DFT results

TiSiO4 in C2 was studied in DFT-PBEsol, where its theoretical smallest direct gap equals 3.537 eV.
A sheet of GaTe (gallium(II) telluride) (+6% uniaxial strain in its plane, at right angles to a shortest lattice vector) was studied in HSE06@PBE (remark: doubtful: the step to a band edge, which was taken from another method's bands, may not hold here), where its ionization energy equals 5.61 eV.
Within DFT-HSE06, ZnHgSeTe in R3m is found to have a theoretical smallest direct gap of 0.271 eV.
Within GFN1-xTB (tight binding), Ga4PN3 in P-43m, no. 215 (on the lattice of Ga4AsN3) is found to have a bulk modulus of 85 GPa.
Within PET-OMat-S (machine-learned potential), Cu3PS2Se2 in C2 (+6.75% shear strain between [100] and [010]) is found to have a lowest optical phonon at the zone centre (negative if imaginary) of 53.47 cm⁻¹.
Within DFT-PBEsol, ordered Cd0.5Zn0.5O in P3m1, no. 156 (+1.2% biaxial strain in the (0001) plane) is found to have an energy relative to the unstrained cell of 1.412 meV/atom and a mean in-plane stress, positive in tension of 1.676 GPa.
Mo3WSe6Te2 in P3m1, no. 156 (-1% uniaxial strain along [1-100]) was studied in rev-vdW-DF2 (remark: doubtful), where its mean electron effective mass equals 0.54 m_e.
A sheet of C (carbon) (+4% uniaxial strain in its plane, at right angles to a shortest lattice vector) was studied in DFT-PBEsol (remark: doubtful; without LO-TO splitting), where its highest zone-center phonon frequency equals 1528 cm-1.
Sn2Cd3Se2Te3 in I4mm, no. 107 (at 2 GPa) was studied in PET-OMat-S (machine-learned potential), where its volume equals 27.3 Å³/atom.
Within DFT-r2SCAN, ZrNbCN in P4/mmm (-0.5% uniaxial strain along [001]) (remark: without LO-TO splitting) is found to have a highest zone-center phonon frequency of 573 cm-1.
Within SevenNet-l3i5 (machine-learned potential), SnTaS2Te2 in Imm2, no. 44 (remark: doubtful: it relaxed to a cell whose proportions differ from the given one's by over 8%) is found to have a lowest optical phonon at the zone centre (negative if imaginary) of 21.97 cm⁻¹.
Measurements on Ag5LaBa2S6 (C2/m) find a volume of 23.47 Å³/atom (diffraction). Ag5LaBa2S6 in C2/m, no. 12 was studied in DFT-PBEsol, where its volume equals 22.9 Å³/atom.